formula & space group & system & experimental value & method & remark & result \\
\hline
Ag6NbPS8 & P-4m2 & - & - & MACE-MPA-0 (machine-learned potential) & without LO-TO splitting & highest Γ-point phonon frequency 516 1/cm \\
Ag2Sc2SeTe3 & Pc & - & - & r2SCAN0 & - & computed direct band gap 3.434 eV \\
NbO4Tl3 & I-42m & - & - & DD-r2SCANH & - & computed electronic band gap 3.03 eV \\
Br6SnTi & Fm-3m & - & - & optB86b-vdW & doubtful & average electron effective mass 2.26 m₀ \\
As2S7 & P-1 & - & - & rev-vdW-DF2 & - & volume 23.6 A^3/atom \\
zinc-blende TiC & F-43m & - & TiC (Fm-3m): bulk modulus 240 GPa & PET-MAD-S 1.6 (machine-learned potential) & - & incompressibility 162 GPa \\
Cu2CdGeTe4 & I-42m & +2% uniaxial strain along [001] & - & HSE06 & - & computed direct band gap 0.645 eV \\
LaY5Bi6 & C2/m & - & - & PET-OMAD-S (machine-learned potential) & - & formation energy from the elements -0.95 eV atom⁻¹ \\
MnFe5Co6 & Cmmm & - & - & r2SCAN & - & computed electronic band gap 0.00 eV \\
Ge2Li2Se3 & C2/m & - & - & PBEsol & - & median of the optical transition energies 2.708 eV \\
Ba4Bi2S & I4/mmm & pressurized to 3 GPa & - & HSE06 & - & volume 41.0 A^3/atom \\
Ca2Sc3Se6 & C2/m & - & - & PBEsol & - & computed electronic band gap 0.00 eV \\
fluorite-type AuIn2 & - & - & - & PET-OMAD-S (machine-learned potential) & - & wavenumber of the lowest-lying optical phonon at the Brillouin zone centre (negative if imaginary) 115.2 1/cm \\
Cu2GeMnS4 & I-42m & ε_biax = +2% in the (001) plane & unstrained Cu2GeMnS4 (orthorhombic wurtz-stannite, Pmn21): band gap 2.21 eV (powder, diffuse reflectance UV-vis-NIR) & HSE06 & - & computed electronic band gap 1.63 eV \\
AgBiSeTe & R-3m & - & - & MACE-MPA-0+D3(BJ) (machine-learned potential) & - & incompressibility 36 GPa \\
beta-PbO & Pbcm & at 2 GPa & PbO (massicot, Pbcm) at ambient pressure: band gap 2.8 eV & HSE06 & - & computed electronic band gap 2.85 eV \\